{"compound": "Al8GeO14", "space_group": "Pmc21", "method": "HSE06 hybrid DFT", "calculated band gap [eV]": 3.87}
{"compound": "famatinite-type In₀.₂₅Ga₀.₇₅P", "space_group": "#121", "method": "DD-RSH-CAM with spin-orbit coupling", "calculated band gap [eV]": 2.28}
{"compound": "agmantinite (Ag₂MnSnS₄)", "method": "HSE06 hybrid DFT", "calculated band gap [eV]": 1.71, "experiment": "Ag2MnSnS4 (monoclinic): band gap 2.0 eV"}
{"compound": "wurtz-stannite Cu₂MgSiS₄", "method": "HSE06 hybrid DFT", "calculated band gap [eV]": 3.11, "experiment": "band gap 3.2 eV (powder, UV/Vis/NIR diffuse reflectance)"}
{"compound": "In2MoO6", "space_group": "P42/mnm", "method": "HSE06 hybrid DFT", "calculated band gap [eV]": 2.40}
{"compound": "Al2TeS2", "space_group": "Cc", "method": "HSE06 hybrid DFT", "calculated band gap [eV]": 2.37}
{"compound": "Zr₃O", "space_group": "#65", "method": "r2SCAN meta-GGA", "calculated band gap [eV]": 0.00}
{"compound": "YS₂ (yttrium disulfide)", "space_group": "#12", "method": "r2SCAN meta-GGA", "calculated band gap [eV]": 2.24}
{"compound": "Al2GeSe", "space_group": "I-42d", "method": "DD-RSH-CAM with spin-orbit coupling", "calculated band gap [eV]": 1.87}
{"compound": "Dy3GaO6", "space_group": "Cmc21", "method": "DD-RSH-CAM", "remark": "4f levels left out", "calculated band gap [eV]": 6.70}
{"compound": "CaGaTi(PO4)3", "space_group": "R3c", "method": "r2SCAN+U", "calculated band gap [eV]": 3.04}
{"compound": "Ge4Te3Se", "space_group": "P2/c", "method": "HSE06 hybrid DFT", "calculated band gap [eV]": 0.59}